First-principles data

LuAgS2 (space group I41md), at 6 GPa
functional: PET-OMAD-S (machine-learned potential)
remark: doubtful
volume: 18 Å³ per atom

Ba2CuO3 (space group Immm), -1.6% biaxial strain in the (001) plane
functional: PET-OMAD-S (machine-learned potential)
volume: 16 Å³ per atom

MgAg2F8 (space group I422)
functional: GGA-PBEsol
volume: 13 Å³ per atom

MgPd2 (space group Pnma)
functional: HISS
volume: 15 Å³ per atom

BaMgAu (space group P-62m), +1.5% uniaxial strain parallel to [11-20]
functional: r2SCAN meta-GGA
volume: 29 Å³ per atom

WPt7 (space group Fm-3m)
functional: HSE12s
volume: 15 Å³ per atom

C16H6Cl2N4 (space group P21/c)
functional: PET-MAD-S 1.6+D3(BJ) (machine-learned potential)
volume: 11 Å³ per atom
experiment: volume 11.69 Å³/atom (296 K, diffraction)

Cd2HgSe2Te (space group P3m1)
functional: MACE-MPA-0 (machine-learned potential)
volume: 33 Å³ per atom

TiMoSe2Te2 (space group C2/m)
functional: rev-vdW-DF2
volume: 24 Å³ per atom

CuZnHgBSe4 (space group I-4)
functional: r2SCAN meta-GGA
volume: 21 Å³ per atom

GaSb (space group I-4m2)
functional: GGA-PBEsol
volume: 23 Å³ per atom

HfPt2S2Se4 (space group P3m1), -1.6% biaxial strain parallel to (0001)
functional: HSE06+D3
volume: 22 Å³ per atom

La4IrRh3Au2 (space group Cm), +2.25% uniaxial strain along [100]
functional: SevenNet-0 (machine-learned potential)
volume: 24 Å³ per atom

LaLi3Al2 (space group P6/mmm)
functional: MS-PBEl
volume: 21 Å³ per atom

La2CuP2O (space group C2/m), -1% biaxial strain parallel to (001)
functional: GGA-PBEsol
volume: 19 Å³ per atom

Mo2CrS2Se4 (space group P3m1)
functional: DFT-LDA
remark: not the ground state; doubtful
volume: 19 Å³ per atom

Ce2FeRuSi2 (space group P-4m2)
functional: MACE-MPA-0 (machine-learned potential)
volume: 19 Å³ per atom

FeCoPtNi (space group Pmmm), +1% uniaxial strain parallel to [010]
functional: EAM (force field)
volume: 12 Å³ per atom

ordered ZrS0.8Se1.2 (space group P3m1)
functional: r2SCAN+D3(BJ)
volume: 24 Å³ per atom

MgSiAsP (space group C2), C2 order
functional: r2SCAN meta-GGA
volume: 22 Å³ per atom

FeTeCl7 (space group P1)
functional: PET-OMat-S+D3(BJ) (machine-learned potential)
volume: 28 Å³ per atom
experiment: volume 29.35 Å³/atom (diffraction)

AgZnGaS3 (space group Cm), -2% biaxial strain in the (001) plane
functional: HSE06 hybrid DFT
volume: 21 Å³ per atom

C28H18N2O2 (space group P21/c), under 4.5 GPa
functional: MACE-MPA-0+D3(BJ) (machine-learned potential)
remark: doubtful: it relaxed to a cell whose proportions differ from the given one's by over 8%
volume: 8 Å³ per atom
experiment: C28H18N2O2 (P21/c) at ambient pressure: volume 9.75 Å³/atom (296 K, diffraction)

TaAg3 (space group Pm-3m)
functional: GGA-PBEsol
volume: 17 Å³ per atom